DFT results

Mg₈Cu₂AlZn (P422, no. 89) by PBEsol → density of states within about 0.4 eV of the Fermi level 0.366 states/eV per atom
V₃Mo₃Ni₂ (R32, no. 155) by PET-OMat-S (machine-learned potential) → transverse speed of sound in a polycrystal 3.194 km/s, elastic Debye temperature 446.0 K
IBr (P2₁/c, no. 14) by MACE-MPA-0+D3(BJ) (machine-learned potential) (remark: without LO-TO splitting) → highest zone-center phonon 218 cm-1
HfTiZnIn (P4mm, no. 99) by PET-OMat-S (machine-learned potential) → formation energy -0.16 eV/atom
Pt₅S₃Se₅Te₂ (P3m1, no. 156), biaxial ε_∥ = -1%, (0001) plane by rVV10 → volume 21.9 Å³/atom
Mn₂CoGa (F4̄3m, no. 216), biaxial ε_∥ = +2.4%, (001) plane by AM05 → magnetic moment 1.72 μB/atom [expt.: unstrained Mn2CoGa (F-43m): saturation moment per atom 0.505 μB (polycrystal, SQUID magnetometry at 5 K in 5 T)]
L12 TiAl₃ (Pm3̄m, no. 221), biaxial ε_∥ = -0.5%, (001) plane by r2SCAN → volume 15.4 Å³/atom
CaSc₂Pd₃ (P4/mmm, no. 123), with the lattice vectors of CaSc₂Ni₃ by r2SCAN → lowest optical phonon at the zone centre (negative if imaginary) 80.27 cm⁻¹
CoMn (Pm3̄m, no. 221) by r2SCAN → formation energy -0.15 eV/atom
YScAs₂O₈ (I4̄m2, no. 119) by PBEsol → mean electronic relative permittivity 3.919, long-wavelength refractive index (mean over directions) 1.980, birefringence (extraordinary less ordinary index) 0.160
MgCd₃TeS₃ (Cm, no. 8) by HSE06 → density 4.501 g/cm³, mean distance to the nearest neighbour 2.535 Å, lattice constant a 8.516 Å, lattice constant b 8.493 Å, lattice constant c 7.314 Å, β of the conventional cell 125.3 °
In5GaSb5As (P3m1) by MACE-MPA-0 (machine-learned potential) → shear modulus (Hill average) 18.54 GPa, Young's modulus (Hill average) 48.67 GPa, elastic constant C11 74.35 GPa, elastic constant C12 30.96 GPa, elastic constant C13 25.03 GPa, elastic constant C33 78.15 GPa